Calculated properties

## RbTlS (rubidium thallium sulfide) (C2/m), (110) slab, 4.2 Å film
DFT-PBEsol results
ionization potential: 3.92 eV

## PtPdGe$_2$ (platinum palladium germanide) (Pmn2$_1$)
DFT-r2SCAN results
Debye temperature from elastic constants: 304.0 K

## Hf$_2$TlC MAX phase, carbon-site nitrogen (NC), 1 in 8
HSE03 results
density of states N(E) averaged over approximately E$_F$ ± 0.4 eV: 0.222 states/eV per atom

## CaTlBr3 (P21/m), sheet, 1 layer
rVV10 results
direction-averaged hole mass m$_h$ (harmonic mean): 1.418 m0

## NbCo2Sn (Pmma)
TM results
density of states N(E) averaged over approximately E$_F$ ± 0.4 eV: 0.630 states/eV per atom
electron spin polarization in an energy window around E$_F$: -17.22 %
largest single-site spin moment (m$_{max}$): 0.795 Bohr magnetons

## ZrSe$_3$ (zirconium selenide) (P2$_1$/m), selenium-site germanium (GeSe) (site 2 of 3), 1 in 24
SG4 results
calculated E$_{LUMO}$ − E$_{HOMO}$: 0.000 eV

## MgZn$_2$CoF$_8$ (magnesium zinc cobalt fluoride) (P-1)
DFT-PBEsol results
ΔH$_f$: -2.44 eV/atom

## Ca-Ni-In compound CaNiIn$_4$ (Cmcm)
DFT-HSE06 results
density of states N(E) averaged over approximately E$_F$ ± 0.4 eV: 0.317 states/eV per atom

## Nb$_2$VC$_2$ (niobium vanadium carbide) (C2/m), (001) slab, 22.1 Å film
r2SCAN+D3(BJ)-ATM+SOC results
γ$_{surf}$: 3.01 J m⁻²

## Nb-Mo compound NbMo (Fd-3m), (311) slab, 7.7 Å film
PET-OMat-S (machine-learned potential) results
γ$_{surf}$: 2.75 J m⁻²

## Mg$_4$WTe$_3$O$_{16}$ (C2)
DFT-PBEsol results
ΔH$_f$: -1.93 eV/atom

## Bi4Si3O12 (I-43d), Ti substituting for Bi, 1 in 8
DFT-HSE06 results
calculated width of the largest electronic gap close to E$_F$: 3.228 eV
calculated E$_{LUMO}$ − E$_{HOMO}$: 3.228 eV
net spin magnetization integrated over the cell: 1 Bohr magnetons
largest single-site spin moment (m$_{max}$): 0.729 Bohr magnetons
measured: undoped Bi4Si3O12 (I-43d): optical gap 4.35 eV (single crystal, transmission cut-off wavelength)